First-principles data

trigonal TiS2O6 in P-3m1
functional: DD-RSH-CAM
calculated minimum vertical band gap: 4.465 eV
median of the optical transition energies: 7.787 eV

triclinic C7H5NO5 in P-1, +1.6% biaxial strain in the (100) plane
functional: DD-r²SCANH
calculated minimum vertical band gap: 5.199 eV

monoclinic PbGaF5 in C2/c
functional: HSE06
calculated minimum vertical band gap: 6.007 eV
median of the optical transition energies: 10.55 eV

orthorhombic Zn3SeTe2 in C222, -0.75% biaxial strain in the (001) plane
functional: r2SCAN
calculated minimum vertical band gap: 1.044 eV

rhombohedral aurous cyanide in R3m
functional: rVV10
calculated minimum vertical band gap: 2.905 eV

orthorhombic cadmium selenate in Cmcm
functional: evGW@r²SCAN
calculated minimum vertical band gap: 5.641 eV

monoclinic AuSbTe in C2/c
functional: GW (G0W0@HSE06)
calculated minimum vertical band gap: 1.060 eV

trigonal Zn7BeSe7Te in P3m1
functional: revPBE0
calculated minimum vertical band gap: 2.216 eV

triclinic Ba4SnGe3O12 in P1, -1% biaxial strain in the (001) plane
functional: HSE06
calculated minimum vertical band gap: 4.720 eV
strain energy Es: 1.402 meV per atom
average in-plane stress (tensile positive): -0.721 GPa

Na2ZnBr4 in Cmmm, +1% biaxial strain in the (001) plane
functional: HSE06
calculated minimum vertical band gap: 4.480 eV
strain energy Es: 0.238 meV per atom
average in-plane stress (tensile positive): 0.295 GPa

monoclinic zirconium trisulphide in P2_1/m, -1.5% uniaxial strain along [001]
functional: SCAN0
calculated minimum vertical band gap: 3.004 eV
observed: unstrained ZrS3 (ZrSe3 type, P21/m): smallest direct gap 2.57 eV (single crystal, E perpendicular to b, optical absorption)

double perovskite strontium aluminum niobate
functional: r²SCANh
calculated minimum vertical band gap: 4.339 eV

In3Al2P3Sb2 in Imm2, -1% uniaxial strain along [100]
functional: r2SCAN
calculated minimum vertical band gap: 0.870 eV

tetragonal PbSnSeTe in P4mm
functional: HSE06
calculated minimum vertical band gap: 0.342 eV

orthorhombic CsRbLi2SSe in Amm2
functional: r2SCAN
calculated minimum vertical band gap: 2.346 eV

rhombohedral Sb2SSe2 in R3m
functional: r²SCAN+rVV10
calculated minimum vertical band gap: 0.506 eV
observed: Sb2SSe2 (alloy, Pnma): band gap 1.25 eV (nanostructure, optical absorption)

CdZrSi2O7 in C2, -3% uniaxial strain along [100]
functional: HSE06
calculated minimum vertical band gap: 5.678 eV
reciprocal of the direction-averaged inverse hole effective mass: 2.563 m_e
strain energy Es: 6.963 meV per atom
σ (uniaxial, tension positive): -5.839 GPa

C4H4N2O3 in P-1, at 6 GPa
functional: PBEsol+D3(BJ)
calculated minimum vertical band gap: 2.476 eV

triclinic C38H40Cl6N6O2S2 in P-1
functional: rVV10
calculated minimum vertical band gap: 0.631 eV

monoclinic Sn2Ge3O8 in C2/m, on the lattice of Zn2Ge3O8
functional: r2SCAN
calculated minimum vertical band gap: 2.108 eV

monoclinic HfPtSnS6 in Cm
functional: HSE06+D3(BJ)
calculated minimum vertical band gap: 2.309 eV

cubic Sr2HfPtO6 in Fm-3m, at 10 GPa
functional: vdW-DF-C09
calculated minimum vertical band gap: 2.149 eV

rhombohedral LiYPo2 in R-3m
functional: HSE06
calculated minimum vertical band gap: 2.523 eV

triclinic C6H11NO5 in P1
functional: GLLB-SC
calculated minimum vertical band gap: 7.778 eV